SrCoOSe (space group Cmcm) | SevenNet-l3i5 (machine-learned potential) | mean atomic volume 19.0 Å3/atom
Sc3GaH12 (space group R-3m, #166) | SevenNet-0 (machine-learned potential) | c44 2.27 GPa | Hill-averaged Poisson ratio 0.308 | polycrystalline P-wave velocity 4.542 km s⁻¹ | vt (polycrystal) 2.393 km s⁻¹ | elastic Debye temperature θD 322.1 K
BaSrRu2O6 (space group Amm2, #38) | DFT (PBEsol) | mean atomic volume 12.4 Å3/atom
ScSe (space group P-3m1) | PBE+D3(BJ) | mean atomic volume 21.7 Å3/atom [lab value: ScSe (Fm-3m): volume 20.09 Å³/atom (diffraction)]
cubic PbTiO3 (space group Pm-3m), started as Pmmm | HSE06 hybrid DFT | calculated minimum direct energy gap 2.778 eV
Mg3O2Te (space group P-3m1, #164) | revPBE | calculated Eg 0.00 eV
SrAuSi3 (space group I4mm, #107), +0.75% equibiaxial strain in (001) | PET-OMAD-S (machine-learned potential) | energy difference ΔE with respect to the unstrained lattice 0.618 meV per atom | mean biaxial stress (tension positive) 0.718 GPa
MgCdTe2 (space group R3m), -2% biaxial strain in the (0001) plane | GLLB-SC | hole effective mass (harmonic mean over directions) 0.315 m0
NbW3S2Se6 (space group P3m1, #156), +1.2% equibiaxial strain in (0001) | r2SCAN+D3(BJ) | density of electronic states g(E) within roughly 0.4 eV on either side of the Fermi level 0.212 states/eV per atom | energy difference ΔE with respect to the unstrained lattice 4.619 meV per atom | mean biaxial stress (tension positive) 2.969 GPa
Ta2O5 (space group Pbam), +1.12% shear strain between [010] and [100] | HSE06@PBE | calculated minimum direct energy gap 4.824 eV [lab value: unstrained Ta2O5 (Amm2): band gap 4.0 eV (powder, diffuse reflectance)]
cubic strontium titanate, +1.5% equibiaxial strain in (001) | PET-MAD-S 1.6 (machine-learned potential) | mean atomic volume 12.2 Å3/atom [lab value: unstrained SrTiO3 (Pm-3m): volume 11.85 Å³/atom (diffraction)]
paraelectric lithium tantalate | MACE-MPA-0+D3(BJ) (machine-learned potential) | mean atomic volume 10.7 Å3/atom [lab value: LiTaO3 (R3c): volume 10.56 Å³/atom (diffraction)]
chromium sulfide bromide, two-dimensional structure, ΔL/L0 = +2.4% along the in-plane direction orthogonal to a shortest lattice vector, other dimensions clamped | PBE+U | calculated Eg 1.05 eV
antiperovskite Cr3GaN (space group Pm-3m, #221), -1.2% equibiaxial strain in (001) | DFT (PBE) (remark: without LO-TO splitting) | top zone-centre optical mode 694 cm-1
ZrVS4 (space group P-3m1, #164) | HSE06 hybrid DFT | magnetic moment 0.17 Bohr magnetons per atom
TiTaSi4 (space group F222, #22) | DFT (PBEsol) | ΔHf -0.63 eV/atom
ordered Hf0.25Zr0.75Si (space group Pm, #6), +2.4% shear deformation between [100] and [010] | vdW-DF-cx | density of electronic states g(E) within roughly 0.2 eV on either side of the Fermi level 0.255 states/eV per atom | energy difference ΔE with respect to the unstrained lattice 2.558 meV per atom | shear stress 1.962 GPa
2H-WSe2 (space group P63/mmc), at 6 GPa | GFN1-xTB (tight binding) (remark: without LO-TO splitting) | top zone-centre optical mode 326 cm-1 [lab value: WSe2 (P63/mmc) at ambient pressure: highest zone-centre phonon 310 cm⁻¹ (resonant Raman scattering)]
Sc2InGaO6 (space group P-6m2, #187) | BLYP | hole effective mass (harmonic mean over directions) 1.240 m0
ordered Mg0.5Zn0.5Te (space group P3m1, #156), -1.6% equibiaxial strain in (0001) | PBE+D3(BJ) | energy difference ΔE with respect to the unstrained lattice 4.437 meV per atom | mean biaxial stress (tension positive) -1.335 GPa
Al2SbBi (space group R3m, #160) | PET-OMAD-S (machine-learned potential) | mean atomic volume 30.5 Å3/atom
silver antimony selenide (space group R-3m, #166), lattice parameters set to AgAsSe2 values | DFT (PBEsol) | density of electronic states g(E) within roughly 0.2 eV on either side of the Fermi level 0.226 states/eV per atom | Fermi velocity averaged over the Fermi surface 6.157 10⁵ m/s
CaZnO2 (space group P3m1, #156), -2% equibiaxial strain in (0001) | rigid-ion Morse (force field) | energy difference ΔE with respect to the unstrained lattice 7.341 meV per atom | mean biaxial stress (tension positive) -5.388 GPa
ordered Sn0.25Ge0.75O2 (space group R-3, #148) | PW91 | CBM effective mass 0.15 m0